Simulation summary

formula & symmetry & case & method & result & expt. \\
\hline
MAB phase Mn$_2$AlB$_2$ & Cmmm, #65 & - & r²SCAN & density 5.49 g/cm3; energy relative to the most stable decomposition products -12 meV atom⁻¹; E$_{coh}$ 4.88 eV atom⁻¹; electronic DOS g(E$_F$) 0.36 per eV per atom & - \\
Bi2Te3O12 & P-3m1 & - & r²SCAN & net magnetization 0.0 Bohr magnetons per atom & - \\
CrWTa$_5$C$_5$ & I4mm & (001) slab, without spin polarization & r²SCAN & surface formation energy 1.7 J/m2 & - \\
CuNb$_8$Si$_2$S$_{16}$F$_6$ & R3m, #160 & - & vdW-DF3-opt2 & density 3.96 g/cm3; energy relative to the most stable decomposition products 34 meV atom⁻¹; electronic DOS g(E$_F$) 0.38 per eV per atom & - \\
CdAl$_2$SiSb$_4$ & I$\bar{4}$2m, #121 & - & r²SCAN+rVV10 & enthalpy of formation -0.1 eV atom⁻¹ & - \\
BaMn4FeGeAs2 & P4/mmm & - & r²SCAN & enthalpy of formation -0.5 eV atom⁻¹ & - \\
Ba$_6$Ga$_2$TeO$_{12}$ & Fmmm, #69 & - & r²SCAN+rVV10 & atomic volume 16 Å³ per atom & - \\
ScZr3C3O & Amm2 & - & r²SCAN & net magnetization 0.0 Bohr magnetons per atom & - \\
YI$_3$ & R$\bar{3}$, #148 & - & r²SCAN+rVV10 & bulk modulus B 12 GPa & - \\
Cu3Ga & P63/mmc & (30-31) surface & r²SCAN+rVV10 & surface formation energy 1.7 J/m2 & - \\
InAlOTe$_2$ & Cm, #8 & - & HSE & computed lowest direct bandgap 2.66 eV; computed electronic band gap E$_g$ with SOC included 2.36 eV & - \\
HgAl$_2$SiAs$_4$ & I$\bar{4}$2m, #121 & - & r²SCAN+rVV10 & enthalpy of formation -0.3 eV atom⁻¹ & - \\
beta′-Eu$_2$Mo$_3$O$_{12}$ & - & - & r²SCAN+U & atomic volume 17 Å³ per atom & volume 17.17 Å³/atom (300 K, diffraction) \\
CuTa$_{16}$Mo$_7$O$_{48}$ & P1, #1 & - & r²SCAN+U & density 8.17 g/cm3; energy relative to the most stable decomposition products 152 meV atom⁻¹ & - \\
Pb$_2$MnO$_4$ & P4$_2$/mbc, #135 & - & r²SCAN+U & bulk modulus B 71 GPa & - \\
beta-SO$_3$ & - & - & DD-r²SCANH & energy by which the lowest direct gap exceeds the band gap with the DD-r2SCANH functional 0.07 eV & - \\